{"compound": "CrTiN₂", "space_group": "P4/mmm", "system": "-1% strain applied along the [001] axis", "method": "PBE", "unit-cell parameter a [Å]": 2.982, "lattice constant c [Å]": 4.141, "volumetric mass density [g/cm^3]": 5.769, "average nearest-neighbour interatomic distance [Å]": 2.070, "min. Cr–1NN distance [Å]": 2.070, "distance from chromium to the furthest atom in its first coordination sphere [Å]": 2.108}
{"compound": "CoVS₂Br₂", "system": "freestanding sheet", "method": "revPBE", "net magnetic moment μ [Bohr magnetons per atom]": 0.35}
{"compound": "MoCo₉", "space_group": "P6̄m2", "system": "biaxially strained by +1.6% in the (0001) plane", "method": "PBEsol", "out-of-plane strain ε⊥ for the (0001) orientation [%]": -0.997}
{"compound": "fluorite-type PtAl₂", "method": "PBEsol", "cell volume per atom [Å^3/atom]": 17.3, "experimental value": "volume 17.20 Å³/atom (diffraction)"}
{"compound": "HfSnO4", "space_group": "P-4m2", "method": "GW (G0W0 from PBEsol)", "calculated Eg^dir [eV]": 3.387}
{"compound": "Ga₄AlN₅", "space_group": "Cm", "method": "GFN1-xTB (tight binding)", "frequency of the lowest Γ-point optical mode (negative values denote imaginary frequencies) [cm-1]": 106.4}
{"compound": "Ru₃NiSi₈", "space_group": "Cmmm", "system": "under 5 GPa pressure", "method": "r2SCAN", "calculated band gap [eV]": 0.00}
{"compound": "BaPbZr₂O₆", "space_group": "Pmm2", "system": "-0.5% strain applied along the [001] axis", "method": "PET-OMat-S (machine-learned potential)", "total energy per atom referenced to zero strain [meV/atom]": 0.193, "σ (uniaxial, tension positive) [GPa]": -0.833}